First-principles data

When ordered Ge0.25Si0.75O2 in #5 (under biaxial strain of +4.5% in the (001) plane, other dimensions fixed) is calculated with rigid-ion Morse (force field), the ΔE vs. the undeformed cell is 7.639 meV per atom and the average of the two in-plane principal stresses (tension taken as positive) is 1.710 GPa. When BiCuO2 in #71 (under biaxial strain of -2.25% in the (010) plane, other dimensions fixed) is calculated with vdW-DF-C09, the calculated minimum vertical band gap is 0.478 eV. When Cu5La2Ni5 in #38 (under biaxial strain of -4.5% in the (001) plane, other dimensions fixed) is calculated with PBE, the DOS near E_F (about ±0.4 eV) is 0.480 states/eV per atom, the ΔE vs. the undeformed cell is 58.05 meV per atom and the average of the two in-plane principal stresses (tension taken as positive) is -15.20 GPa. We ran PET-OMat-S (machine-learned potential) on Au3Fe2Ni3 in #47 and found that its volume is 13.9 Å^3/atom. We ran PBE+U on Cd2Cr2MnO8 in #8 and found that its total magnetic moment per atom is 0.54 μB/atom. When a sheet of ZrS2 is calculated with PET-OMat-S (machine-learned potential), the in-plane ⟨Y_2D⟩ is 69.46 N/m. When Cu2O in Pn-3m is calculated with HSE03, the calculated minimum vertical band gap is 1.829 eV. Experimentally, it has a band gap of 2.1 eV (direct). When In2Al2Sb3As in R3m is calculated with PBE, the E_form is -0.17 eV/atom. We ran GFN1-xTB (tight binding) on MoNbS4 in #187 and found that its volume is 17.0 Å^3/atom. When Sc5Al3N8 in P3m1 is calculated with PBE0, the calculated band-gap energy is 3.27 eV. When Au5Pd3 in #139 is calculated with PBE, the ρ is 16.04 g/cm³, the mean distance to the closest neighbouring atom is 2.865 angstrom, the cell length a is 5.817 angstrom, the lattice parameter c is 7.979 angstrom and the ⟨d⟩ from the Au site to its 12 NNs is 2.879 angstrom. When MgO6Zn5 in #8 (biaxially strained by -3.6% in the (001) plane) is calculated with rigid-ion Morse (force field), the volume is 11.3 Å^3/atom. When AsB4N3 in #8 (constrained to the B4N3P lattice) is calculated with r²SCAN (remark: doubtful: the gap is so narrow that the bands may be crossed or inverted), the calculated band-gap energy is 0.06 eV. We ran rev-vdW-DF2 on columbium and found that its volume is 18.1 Å^3/atom. When it is measured, the volume is 18.56 Å³/atom (diffraction). We ran WC on ordered Ga0.5Al0.5N in #156 (remark: doubtful: it includes the strain energy of another functional's geometry) and found that its E_form is -0.98 eV/atom. When cubic lanthanum aluminium oxide in #221 (biaxially strained by +0.8% in the (001) plane) is calculated with CHGNet 0.3.0 (machine-learned potential), the ΔE vs. the undeformed cell is 1.515 meV per atom and the average of the two in-plane principal stresses (tension taken as positive) is 2.656 GPa.